{"compound": "trigonal LaAgCdSb₂", "space_group": "P3m1", "system": "strained +1.5% in shear between [112̄0] and [11̄00]", "method": "DD-r2SCANH", "calculated minimum direct band gap [eV]": 1.036}
{"compound": "tetragonal Rb₂MgSnSe₄", "space_group": "I4̄", "method": "DD-RSH-CAM", "calculated minimum direct band gap [eV]": 3.567}
{"compound": "ramsdellite-type titanium(IV) oxide", "system": "(100) in-plane biaxial strain of +2.4%, no out-of-plane cell relaxation", "method": "DFT-PBEsol", "calculated minimum direct band gap [eV]": 2.572, "experiment": "unstrained TiO2 (anatase, I41/amd): smallest direct gap = 3.98 eV (experiment quoted from earlier work)"}
{"compound": "hexagonal tripotassium phosphide", "space_group": "P6₃/mmc", "system": "(0001)-plane biaxial strain: +3.6%", "method": "DFT-PBEsol", "calculated minimum direct band gap [eV]": 0.198}
{"compound": "SnSi4C5", "space_group": "Imm2", "method": "hybrid DFT (HSE06)", "calculated minimum direct band gap [eV]": 1.829}
{"compound": "rhombohedral Ba₂LaNbO₆", "space_group": "R3̄", "method": "hybrid DFT (HSE06)", "calculated minimum direct band gap [eV]": 4.711}
{"compound": "tetragonal bismuth oxyselenide", "space_group": "I4/mmm", "system": "(100)-plane biaxial strain: +1%", "method": "GLLB-SC", "calculated minimum direct band gap [eV]": 2.319}
{"compound": "monoclinic W₂OF₈", "space_group": "C2/m", "system": "(001) in-plane biaxial strain of +3.6%, no out-of-plane cell relaxation", "method": "v2-sregTM", "remark": "doubtful: the gap is so narrow that the bands may be crossed or inverted", "calculated minimum direct band gap [eV]": 0.209}
{"compound": "cubic Cs₂KAlCl₆", "space_group": "Fm3̄m", "method": "optB88-vdW", "calculated minimum direct band gap [eV]": 4.614}
{"compound": "RbH2I", "space_group": "Pmmn", "system": "on the lattice of CsH2I", "method": "HSE06+D3", "calculated minimum direct band gap [eV]": 5.268}
{"compound": "tetragonal MgZn₄O₅", "space_group": "I4/mmm", "system": "(100)-plane biaxial strain: +0.75%", "method": "hybrid DFT (HSE06)", "calculated minimum direct band gap [eV]": 4.008, "experiment": "Zn0.8Mg0.2O (alloy, Fm-3m): smallest direct gap = 4.73 eV (film, abstract says band gap)"}
{"compound": "cubic Rb₃RhH₆", "space_group": "Fm3̄m", "system": "-0.8% strain applied along the [110] axis", "method": "hybrid DFT (HSE06)", "calculated minimum direct band gap [eV]": 4.599}
{"compound": "orthorhombic MgHg₂Te₃", "space_group": "Imm2", "method": "GW (G0W0@HSE06)", "calculated minimum direct band gap [eV]": 1.221}
{"compound": "orthorhombic Al₂In₂PAsSb₂", "space_group": "Fmm2", "system": "-2% strain applied along the [100] axis", "method": "hybrid DFT (HSE06)", "calculated minimum direct band gap [eV]": 0.728, "strain energy Es [meV atom⁻¹]": 3.176, "tension-positive uniaxial stress [GPa]": -1.835}
{"compound": "trigonal BiAgSeS", "space_group": "P3m1", "method": "AM05", "calculated minimum direct band gap [eV]": 0.445}
{"compound": "trigonal ZrSSe", "space_group": "P3m1", "system": "at a pressure of 4.5 GPa", "method": "HSE06+D3(BJ)", "calculated minimum direct band gap [eV]": 1.780}
{"compound": "trigonal BaSr₂MgSi₂O₈", "space_group": "P3̄m1", "method": "mBJ", "calculated minimum direct band gap [eV]": 7.002}
{"compound": "orthorhombic AgTlSSe", "space_group": "I2₁2₁2₁", "method": "hybrid DFT (HSE06)", "calculated minimum direct band gap [eV]": 0.209}
{"compound": "orthorhombic Ca₂Y₂AgAuSe₂Te₄", "space_group": "Amm2", "system": "same cell size and shape as Sr₂Y₂AgAuSe₂Te₄", "method": "hybrid DFT (HSE06)", "calculated minimum direct band gap [eV]": 1.609}
{"compound": "rhombohedral Ge₄SSeTe₂", "space_group": "R3m", "system": "at a pressure of 1.5 GPa", "method": "hybrid DFT (HSE06)", "calculated minimum direct band gap [eV]": 0.864}
{"compound": "monoclinic PbCdBr₂I₂", "space_group": "C2/m", "system": "strained +2.25% in shear between [010] and [001]", "method": "HSE06+D3", "calculated minimum direct band gap [eV]": 3.741, "strain energy Es [meV atom⁻¹]": 0.652, "shear stress [GPa]": 0.248}
{"compound": "NiAs-type BaO", "space_group": "P63/mmc", "system": "-1% biaxial strain in the (10-10) plane", "method": "GLLB-SC", "calculated minimum direct band gap [eV]": 5.302, "experiment": "unstrained BaO (NaCl type, Fm-3m): smallest direct gap = 3.98 eV (single crystal, 2 K, direct gap at X point)"}
{"compound": "zircon-type scandium orthovanadate", "method": "vdW-DF3-opt2", "calculated minimum direct band gap [eV]": 2.625, "experiment": "optical gap = 3.49 eV (77 K, lowest band of the luminescence excitation spectrum)"}
{"compound": "monoclinic Sn₅PbAs₆", "space_group": "Cm", "method": "HISS", "calculated minimum direct band gap [eV]": 0.422}